Q: What does r2SCANh give for V5MnO12 (Pm, No. 6)?
A: The largest atomic moment is 2.67 μB and the magnetisation is 0.54 T.

Q: What does ensemble Monte Carlo (on r2SCAN's valleys corrected by HSE06) give for Hg2Si3S8 (P-4) (bands: hse06, direction: fastest, kelvin: 300, field: 100, length: 50)?
A: The maximum drift velocity of electrons is 0.91 10⁷ cm/s, the field at which electrons reach 90% of their maximum velocity is 140 kV/cm, the drift velocity of electrons at 100 kV/cm is 0.70 10⁷ cm/s, the mean energy of electrons at 100 kV/cm is 0.075 eV, the mean velocity of electrons over their first 50 nm at 100 kV/cm is 0.68 10⁷ cm/s and the electron mobility along the field by Monte Carlo is 93 cm²/(V s).

Q: What does r2SCAN+U+rVV10 give for Ca5MnCl12 (C2/m)?
A: The bulk modulus is 19 GPa.

Task: estimate the r²SCAN result for Al2Be3Ce3O12 (Ia-3d, No. 230) (remark: the crystal is unstable).
Answer: energy given off in reacting with ice 2.43 eV per molecule

Task: estimate the HSE result for Dy9H11S8 (R-3m) (remark: 4f levels left out).
Answer: calculated least direct gap 2.71 eV

Q: What does r²SCAN give for NaVO3 (R3c)?
A: The energy of formation is -2.44 eV per atom.
Experimentally, NaVO3 (C2/c) has a formation enthalpy of -1145.8 kJ/mol (298 K).

Task: estimate the r2SCAN+rVV10 result for Zn3ZrSb8O17 (P1).
Answer: shear modulus 27 GPa and Young's modulus 70 GPa

Q: What does r2SCAN+rVV10 give for TmN (Fm-3m)?
A: The volume is 13.6 Å³ per atom.
In the lab, it shows a volume of 13.90 Å³/atom (diffraction).

Q: What does HSEsol, of the electrons alone, at long wavelengths give for HfYBaN3 (C2/c, No. 15)?
A: The birefringence is 0.114 and the refractive index is 2.534.

Task: estimate the optB86b-vdW result for PbS3 (P21/m, No. 11).
Answer: volume 25.3 Å³ per atom

Q: What does Boltzmann equation in PET-MAD, on a structure that the potential relaxed and DFT didn't give for TiBe2SiN4 (I-42m, No. 121) (temperature: 300, grain: 20)?
A: The mean lattice thermal conductivity in grains of 20 nm at 300 K by the Boltzmann equation in a learned potential is 13.75 W/(m K).

Task: estimate the r²SCAN result for magnesium cobaltite (P4122, No. 91).
Answer: free path beyond which half of the heat is carried at 300 K by the Boltzmann equation in r2SCAN 154.1 nm, share of the heat-carrying phonons' scattering that is by four-phonon collisions at 300 K by the Boltzmann equation in r2SCAN 3.3 % and ratio of the lattice thermal conductivity to the linear expansion at 300 K in r2SCAN 5.20 MW/m

Task: estimate the r²SCAN result for a Mo2Ta(02-21) slab (P-3m1, No. 164).
Answer: work function 4.06 eV

Q: What does a calculation of effective masses (r2SCAN on HSE06's structure, without spin-orbit coupling) give for anatase hafnium(IV) oxide (I41/amd, No. 141)?
A: The electron mass in the lightest direction is 0.48 mₑ, the electron mass in the heaviest direction is 2.04 mₑ, the density-of-states mass of the electrons is 0.77 mₑ, the electrons' distance to the next band at their edge is 0.95 eV, the electrons' least distance to the next band, among the states near their edge is 0.93 eV and the distance from the electrons' edge to the other spin's is 0.00 eV.

Task: estimate the r²SCAN result for an AlGa2P3(100) slab (Pmma, No. 51).
Answer: surface energy 0.52 J/m²

Q: What does r²SCAN give for the (100) surface of ReRuP (Pnma)?
A: The work function is 4.88 eV.